Zn2SSe (space group P3m1, trigonal), (11-20) slab, d_slab = 7.8 Å; HSE06@PBE; VBM depth below vacuum: 6.7 eV
A-type yttrium sesquioxide, (11-20) slab, d_slab = 5.5 Å; DFT (PBE); VBM depth below vacuum: 3.8 eV
SnGeS2Se2 (space group P2/m, monoclinic), free-standing 2D crystal, 1 monolayer; HSE03; VBM depth below vacuum: 6.2 eV
chalcopyrite CuTlSe2, (110) slab, d_slab = 8.3 Å; DFT (PBEsol); VBM depth below vacuum: 4.9 eV
Ge (germanium) (space group Cmcm, orthorhombic), (001) slab, d_slab = 19.8 Å, hydrogen termination; r2SCAN meta-GGA; VBM depth below vacuum: 4.3 eV
Cd2I3Cl (space group R-3m, rhombohedral), free-standing 2D crystal, 2L; r2SCAN+D3(BJ); VBM depth below vacuum: 6.6 eV
Sc3AlN4 (space group C2/m), (010) surface, 6.2 Å film; DFT (PBEsol); VBM depth below vacuum: 3.5 eV
InCl (space group Cmcm), (001) surface, 13.4 Å film; DFT (PBE); VBM depth below vacuum: 5.0 eV
orthorhombic ZnGeN2 (space group Pna21), (100) surface, 8.3 Å film; DFT (PBE); VBM depth below vacuum: 5.5 eV
Pb2SSe (space group R-3m, rhombohedral), (11-20) slab, d_slab = 8.5 Å; WC; VBM depth below vacuum: 4.6 eV
Sr3As4 (space group Fdd2), (010) surface, 8.9 Å film; WC; VBM depth below vacuum: 3.3 eV
gamma-tin difluoride, (101) slab, d_slab = 8.6 Å; DFT-LDA; VBM depth below vacuum: 6.2 eV
ZrSSe (space group P-3m1), sheet, 1 layer; HSE06 hybrid DFT (remark: doubtful); VBM depth below vacuum: 6.3 eV
Sr2GaTaO6 (strontium gallium tantalate) (space group I4/m, tetragonal), (100) slab, d_slab = 11.1 Å; DFT (PBE); VBM depth below vacuum: 5.8 eV
rock-salt strontium monotelluride (space group Fm-3m, cubic), (001) slab, d_slab = 13.4 Å; r2SCAN meta-GGA; VBM depth below vacuum: 4.8 eV
β-mercury(II) sulfide, (110) slab, d_slab = 6.2 Å; DFT (PBE); VBM depth below vacuum: 5.6 eV [measured: HgS (phase not stated): ionisation energy = 5.9 eV (photoelectric threshold)]
Sr2OS (space group R-3m), (11-20) surface, 5.9 Å film; DFT (PBEsol); VBM depth below vacuum: 3.9 eV
GaP (gallium monophosphide), (110) slab, d_slab = 3.9 Å; DFT-LDA; VBM depth below vacuum: 5.7 eV [measured: ionisation energy = 6.01 eV ((110) face)]
Ba2AgSb (space group Fm-3m, cubic), (110) slab, d_slab = 8.9 Å; PBE+D3(BJ); VBM depth below vacuum: 2.4 eV
HfZr2S6 (space group P-3m1), (11-20) surface, 4.7 Å film; DFT (PBE); VBM depth below vacuum: 5.2 eV
ZnSn2O5 (space group Cmcm, orthorhombic), (001) slab, d_slab = 5.2 Å; LAK; VBM depth below vacuum: 6.4 eV
m-hafnium(IV) oxide, (010) slab, d_slab = 10.3 Å; DFT-LDA; VBM depth below vacuum: 4.0 eV
In4GaPAs4 (space group Imm2, orthorhombic), (010) slab, d_slab = 6.3 Å; DFT (PBE); VBM depth below vacuum: 4.7 eV
MgSiAs2 (magnesium silicon arsenide) (space group P3m1, trigonal), (11-20) slab, d_slab = 8.0 Å; DFT (PBEsol); VBM depth below vacuum: 4.9 eV
B2CSe, free-standing 2D crystal; PBE0@PBE (remark: doubtful); VBM depth below vacuum: 5.0 eV
monoclinic indium(II) selenide, free-standing 2D crystal, 2L; HSE06 hybrid DFT; VBM depth below vacuum: 5.9 eV
chalcopyrite MgSiN2 (space group I-42d), (110) surface, 6.5 Å film; PBE0@PBE; VBM depth below vacuum: 6.5 eV
BiSb (bismuth antimonide) (space group R3m, rhombohedral), (11-20) slab, d_slab = 4.5 Å; DFT (PBE); VBM depth below vacuum: 4.3 eV
YScN2 (space group C2/m), (010) surface, 8.3 Å film; DFT (PBEsol); VBM depth below vacuum: 3.0 eV
orthorhombic ZnSiN2 (space group Pna21), (100) surface, 5.2 Å film; DFT (PBEsol); VBM depth below vacuum: 5.6 eV
4H-stannic sulfide, free-standing 2D crystal, 3L; HSE06 hybrid DFT; VBM depth below vacuum: 7.2 eV [measured: SnS2 (P-3m1): ionisation energy = 6.44 eV (single crystal, 300 K, slight surface contamination, possible band bending, XPS)]
C (carbon), Ge substitutional (Ge_C) in a sheet, 1 in every 32 substituted; PBE+D3(BJ); VBM depth below vacuum: 4.6 eV